First-principles data

* KNaCrO4 (P3m1, trigonal): DFT (r2SCAN) magnetization M 0.00 μ_B/atom
* FeO(OH) (P212121, orthorhombic): r²SCAN+U average volume per atom 13.7 Å³/atom; vs observed: FeO(OH) (Cmc21): volume = 9.31 Å³/atom (diffraction)
* Mg10Ni5O16 (I4/mmm): r²SCAN+U crystal density 4.54 g/cm^3, ΔE vs. competing phases 45 meV per atom, electronic DOS g(EF) 0.09 per eV per atom
* Sc7Pt2Te2 (Imm2, orthorhombic): DFT (r2SCAN) maximum on-site magnetic moment 0.12 μB, magnetic polarization J 0.03 T, absolute value of the spin polarization at EF 7 %, energy of the lowest non-ferromagnetic order relative to the ferromagnetic state 7 meV per magnetic atom
* VW2CrB6 (Amm2, orthorhombic): DFT (r2SCAN) rigidity modulus 207 GPa, elastic modulus 504 GPa
* AsSeI (P21/c, monoclinic): hybrid DFT (HSE06) calculated VBM–CBM gap 2.12 eV
* LaB2O4Cl (C2, monoclinic), gap: HSE06, wavelength: 589, thickness: 500: an independent-particle absorption spectrum (r²SCAN, shifted to HSE06's gap) Abbe number 58.3
* Y4NiMn3O12 (P-1): r²SCAN+rVV10 average volume per atom 10.9 Å³/atom
* Zr2ON2 (Ibca): r²SCANh magnetization M 0.00 μ_B/atom
* CsV3Sn4Sb (P6/mmm, hexagonal): DFT (r2SCAN) average volume per atom 28.2 Å³/atom
* Cs2ZrCl6 (Fm-3m, cubic): hybrid DFT (HSE06) calculated min. direct gap 4.97 eV; vs observed: Cs2ZrCl6 (Fm-3m): optical gap = 4.77 eV (nanostructure, UV-visible absorption onset)
* CaF2-type PtGa2: DFT (r2SCAN) crystal density 10.63 g/cm^3, ΔE vs. competing phases -44 meV per atom, E_coh 4.42 eV/atom, electronic DOS g(EF) 0.36 per eV per atom
* pyrite-type PtAs2, ISPIN = 1: DFT-PBE ΔEf -0.52 eV/atom; vs observed: PtAs2 (Pa-3): formation enthalpy = -175.7 kJ/mol (powder, 298 K, torsion effusion decomposition pressures)
* PbMgSc2O5 (Cmcm, orthorhombic): DFT (r2SCAN) average volume per atom 12.2 Å³/atom
* Nd2Zn6Ge3 (P-62m, hexagonal): DFT-PBE rigidity modulus 50.5 GPa, elastic modulus 124 GPa
* PbHgO2 (C2/c, monoclinic), ISPIN = 1: DFT (r2SCAN) crystal density 9.72 g/cm^3, E_coh 3.04 eV/atom